Calculated properties

HfVS₃Te [P3m1]; HSE06 (remark: doubtful: the k-mesh, or the interpolation on it, may be too coarse); net magnetic moment: 0.24 μB per atom
lithium nickel oxide (Li₃NiO₂) [P4₂/mnm]; r2SCAN; net magnetic moment: 0.17 μB per atom
tantalum vanadium platinum antimonide (Ta₅VPtSb) [Pmm2]; rev-vdW-DF2; net magnetic moment: 0.15 μB per atom
intermetallic CrPt₅ [Pm], under uniaxial strain of +2.4% in the [010] direction; PBEsol; net magnetic moment: 0.00 μB per atom
cesium iron oxide (Cs₃FeO₄) [I4/mmm]; PBEsol+SOC; net magnetic moment: 0.62 μB per atom
manganese aluminum germanide (MnAl₂Ge) [Cmcm]; optB86b-vdW; net magnetic moment: 0.10 μB per atom
intermetallic Ti₄WCu₃ [P4/mmm], -1.5% equibiaxial strain in (100); r2SCAN; net magnetic moment: 0.30 μB per atom
V2Sn3Se10 [P-3m1], at 8 GPa; HLE17; net magnetic moment: 0.16 μB per atom
intermetallic Co₄Ni₅Pt [Amm2], +3.6% shear deformation between [100] and [001]; PBEsol; net magnetic moment: 1.03 μB per atom
intermetallic Co₃Ni₂Cu [P3m1]; LDA (VWN); net magnetic moment: 0.99 μB per atom
zirconium vanadium oxide (ZrV₃O₆) [R-3], constrained to the ZrNb₃O₆ lattice; HSE06; net magnetic moment: 0.60 μB per atom
TiMoReS6 [P3m1], at 4 GPa; rVV10; net magnetic moment: 0.07 μB per atom
Fe6PtPd [Fm-3m]; PBEsol+SOC; net magnetic moment: 2.05 μB per atom
intermetallic Sc₂Ni₉Ga [P4/mmm], -2.4% equibiaxial strain in (001); HSEsol (remark: doubtful: the cells may be in different spin or electronic states, so their differences needn't come from the stated change); net magnetic moment: 0.21 μB per atom
titanium chromium niobium carbide (TiCrNb₂C₄) [C2/m]; PBEsol; net magnetic moment: 0.19 μB per atom
copper pyrophosphate [P2₁/c]; r2SCAN; net magnetic moment: 0.18 μB per atom
Pd4Co3Sn2 [C2/m]; vdW-DF-cx; net magnetic moment: 0.53 μB per atom
LuCo2As2 [I4/mmm]; HSE03; net magnetic moment: 0.38 μB per atom
C₁₂H₁₀CuN₁₂ [P-1], -0.75% equibiaxial strain in (001); rVV10; net magnetic moment: 0.03 μB per atom
Cs₂MoOCl₅ [I4mm]; PBEsol; net magnetic moment: 0.11 μB per atom
LaMnTiPb2 [I-4m2]; PBEsol (remark: not the ground state; doubtful); net magnetic moment: 0.42 μB per atom
manganese nickel germanide (MnNiGe) [P6₃/mmc], uudd state; MVS; net magnetic moment: 0.00 μB per atom
manganese gold nitride (Mn₃AuN) [P-4m2], -1.5% equibiaxial strain in (110); r2SCAN; net magnetic moment: 0.00 μB per atom
VSnTeS₂Se [Cm], constrained to the NbSnTeS₂Se lattice; rVV10; net magnetic moment: 0.14 μB per atom
intermetallic Fe₂Mn [C2/m], under uniaxial strain of -1.5% in the [010] direction; r2SCAN; net magnetic moment: 0.00 μB per atom
GeMnSe₄ [C2/m]; optPBE-vdW; net magnetic moment: 0.44 μB per atom
ytterbium iron germanide (YbFe₂Ge₂) [I4/mmm], ferromagnetic configuration; PBEsol+SOC (remark: 4f moments left out); net magnetic moment: 0.70 μB per atom
vanadium manganese germanide (VMn₂Ge) [P4/mmm], -2.4% equibiaxial strain in (100); AM05; net magnetic moment: 0.21 μB per atom
palladium platinum iron telluride (PdPtFeTe₆) [P312]; MS-B86bl; net magnetic moment: 0.00 μB per atom
thallium ruthenium oxide (Tl₄RuO₄) [C2/m]; r2SCAN; net magnetic moment: 0.22 μB per atom
L10 CoPt, +2.25% shear deformation between [100] and [001]; PBEsol; net magnetic moment: 1.08 μB per atom [experimental value: unstrained CoPt (P4/mmm): net moment 1.2 μB/atom]
vanadium disulfide [Fmm2]; LDA (VWN); net magnetic moment: 0.00 μB per atom